DFT results

Th2AlH4 in I4/mcm; DFT (r2SCAN); volumetric mass density 8.66 g/cm3; ΔE vs. competing phases 43 meV per atom; cohesive energy per atom 4.05 eV atom⁻¹; density of states at the Fermi energy 0.21 per eV per atom
K2NaLi2Bi4 in I4/mmm; r²SCAN+rVV10; atomic volume 27.8 Å³/atom
chalcopyrite LiAlTe2; DFT (r2SCAN); ε∞ (r2SCAN) 5.60
Hf3HgB4 in R-3m; DFT (r2SCAN); room-temperature resistivity 22.9 uOhm cm
LaOsH6 in R-3m; DFT (r2SCAN); largest atomic magnetic moment 0.41 μ_B; net magnetization 0.15 T; absolute DOS spin polarization at EF 100 %; lowest energy among non-FM spin configurations, referenced to FM 6 meV per magnetic atom
RbKWO4 in P3m1; DFT (r2SCAN); calculated band-gap energy 5.32 eV
MoReO6 in P4/mmm; DFT (r2SCAN); a* − b* 12
W2Te3O15 in R-3c, element: Te; r²SCAN, harmonic; r2SCAN wavenumber of the lowest Γ-point optical phonon (negative when imaginary) 73 cm^-1; highest Γ-point phonon frequency without LO-TO splitting (r2SCAN) 978 cm^-1; minimum r2SCAN phonon frequency at cell-doubling zone-boundary points (negative if imaginary) 37 cm^-1; wavenumber of the largest imaginary mode at the r²SCAN level (written as negative, 0 if absent) 0 cm^-1; highest lattice vibrational frequency from the r2SCAN meta-GGA 978 cm^-1; average phonon frequency ⟨ω⟩ calculated with r2SCAN 412 cm^-1
Ti3Tc3BP2 in P-62m; DFT (r2SCAN); atomic volume 12.9 Å³/atom
CuAuI2 in Cccm; r²SCAN+rVV10; volumetric mass density 6.32 g/cm3; ΔE vs. competing phases 162 meV per atom; cohesive energy per atom 2.69 eV atom⁻¹
In3AlSe5S in Pm; r²SCAN+rVV10; formation enthalpy -0.76 eV atom⁻¹
CrN in P63/mmc; DFT (r2SCAN); electron density-of-states effective mass 6.11 m₀; effective electron mass mn* in the direction of lowest mass 0.42 m₀; maximum directional electron effective mass 8.15 m₀; vertical energy gap from the conduction band edge to the next band up 0.15 eV; density of states effective mass of holes mdh 5.72 m₀; hole effective mass in the lightest direction 2.63 m₀
γ-GaSe in R3m; hybrid DFT (HSE06); calculated minimum direct energy gap 1.99 eV; vs measured: band gap 2.0 eV
ThRu2B2C in I4/mmm; DFT (r2SCAN); volumetric mass density 10.09 g/cm3; ΔE vs. competing phases 101 meV per atom; cohesive energy per atom 6.86 eV atom⁻¹; density of states at the Fermi energy 0.69 per eV per atom
LiCu2Zn3 in P-3m1; DFT (r2SCAN); atomic volume 12.6 Å³/atom
BiPO4 in P21/m; DFT (r2SCAN); atomic volume 13.6 Å³/atom; vs measured: volume 13.44 Å³/atom (diffraction)